LaOSi [P-3m1]
functional: r²SCAN
theoretical density: 5.03 g/cm^3
energy relative to competing phases: 200 meV atom⁻¹
cohesive energy E_c: 5.93 eV/atom
electronic density of states at the Fermi level N(E_F): 0.25 per eV per atom

S2Sc2Se2Te3Y2 [P2/m]
functional: phonons at Γ and the response to a field (r²SCAN)
total (electronic + ionic) dielectric constant passed to AMSET: 15.8
effective phonon energy for polar optical scattering: 31 meV

tetradymite-type Bi2SeTe2, temperature: 300
functional: Boltzmann equation in r²SCAN+rVV10
κ_l,avg (300 K, phonon BTE, r2SCAN): 1.94 W/mK
lattice thermal conductivity along the least conductive direction at room temperature (BTE, r2SCAN): 0.71 W/mK
κ_L anisotropy (max/min) at room temperature from the r²SCAN phonon BTE: 3.62
⟨Γ/ω⟩ (phonon BTE, r2SCAN, 300 K): 2.98 %
fraction of the phonon thermal conductivity carried by interband tunneling at room temperature (r2SCAN BTE): 5.43 %
lab value: thermal conductivity 0.013 W/(cm K) (300 K, lattice part, n-type)

GeTe4Tl2 [Pnma]
functional: r²SCAN+rVV10
V/N: 33.4 Å3/atom

Bi28K4Sn11Sr28 [P-4]
functional: HSE
computed band gap E_g: 0.71 eV

BaLa2Si2S2 [R-3m]
functional: r²SCAN
bulk modulus B_0: 67 GPa

CMoNTa [P3m1], (01-13) surface plane
functional: r²SCAN
surface energy per unit area: 3.24 J/m2

BaMn3 [P63/mmc]
functional: r²SCAN
V/N: 27.6 Å3/atom

BST50 [Cm]
functional: HSE
computed E_g^dir: 3.88 eV
bandgap calculated with spin–orbit coupling (SOC): 3.61 eV
lab value: Ba0.5Sr0.5TiO3 (alloy, Pm-3m): optical gap 3.96 eV (film); BaSrTi2O6 (alloy, Pm-3m): smallest direct gap 3.96 eV (film, optical transmittance)

LiCu2Si [Fm-3m], wavelength: 633, thickness: 10
functional: GGA-PBEsol
a* value: 2
CIE 1976 colour parameter b*: -25
CIE 1976 a,b chroma: 25
α_sol (flat surface): 31 %
light transmittance τ_v of a layer of thickness 10 nm under daylight illumination: 57 %
width of the spectral range with hyperbolic behavior: 0.00 eV

As4Co4Cs [Cmmm], double counting: fixed, bands: r2scan, kelvin: 600, wavelength: 5000
functional: r²SCAN+DMFT at 600 K with no U on the anions and a fixed double counting
band gap in the paramagnetic state (DMFT optics): 0.0 eV
DMFT-calculated reflectivity R at λ = 5000 nm: 68 %
DMFT-calculated linear absorption coefficient for 5000 nm light: 21.0 per μm
DMFT optical spectral weight below 0.5 eV relative to band theory: 98 %
solar-weighted absorptance of a smooth, flat surface from dynamical mean-field theory: 58 %
visible light transmittance of a 10 nm metal film (DMFT): 42 %

Be2CuGe3Hf3 [P-62m]
functional: r²SCAN
electrical resistivity of a square nanowire 8 nm wide at room temperature (r2SCAN): 35.9 uOhm cm

BiO2Rb [Pbcm]
functional: DD-RSH-CAM with spin-orbit coupling
computed band gap E_g: 4.94 eV

Cd4Hg2K2Se6Te [P42nm]
functional: HSE
magnetic moment: 0.00 μB per atom

Zr4Ti4Re [R3], (2-1-13) surface
functional: r²SCAN
surface energy per unit area: 1.87 J/m2

VWMo [P3m1], (10-11) surface
functional: r²SCAN
surface energy per unit area: 3.61 J/m2